Computed values

Vashishta (force field) predicts that InP (uniaxial [110] strain of -2.25%, laterally clamped) (remark: without LO-TO splitting) has a maximum zone-center phonon frequency (no LO-TO splitting) of 339 cm^-1. Measurements on unstrained InP (zincblende, F-43m) find a highest zone-centre phonon of 308.2 cm⁻¹ (4.2 K, quoted from earlier work).

GGA-PBEsol gives In2LiPd (Fm-3m, no. 225) (remark: without LO-TO splitting) a maximum zone-center phonon frequency (no LO-TO splitting) of 322 cm^-1.

PET-MAD-S 1.6+D3(BJ) (machine-learned potential) gives Sb2Te3 (R-3m, no. 166) ((0001) in-plane biaxial strain of +3%, no out-of-plane cell relaxation) (remark: without LO-TO splitting) a maximum zone-center phonon frequency (no LO-TO splitting) of 169 cm^-1. As measured, unstrained Sb2Te3 (R-3m) has a highest zone-centre phonon of 166.4 cm⁻¹ (Raman).

PET-OMat-S (machine-learned potential) predicts that AlGaNP (P3m1, no. 156) (+3% axial strain in the [0001] direction) (remark: without LO-TO splitting) has a maximum zone-center phonon frequency (no LO-TO splitting) of 493 cm^-1.

PET-OMat-S+D3(BJ) (machine-learned potential) predicts that In4SSe3 (P3m1, no. 156) (remark: without LO-TO splitting) has a maximum zone-center phonon frequency (no LO-TO splitting) of 256 cm^-1.

LDA gives N2Rb (I4/mmm, no. 139) ((100) in-plane biaxial strain of +1.5%, no out-of-plane cell relaxation) (remark: without LO-TO splitting) a maximum zone-center phonon frequency (no LO-TO splitting) of 1942 cm^-1.

MACE-MPA-0 (machine-learned potential) gives Ba2BiO6V (Pm, no. 6) (remark: without LO-TO splitting) a maximum zone-center phonon frequency (no LO-TO splitting) of 763 cm^-1.

MACE-MPA-0 (machine-learned potential) predicts that AgAlCu (P3m1, no. 156) (remark: without LO-TO splitting) has a maximum zone-center phonon frequency (no LO-TO splitting) of 257 cm^-1.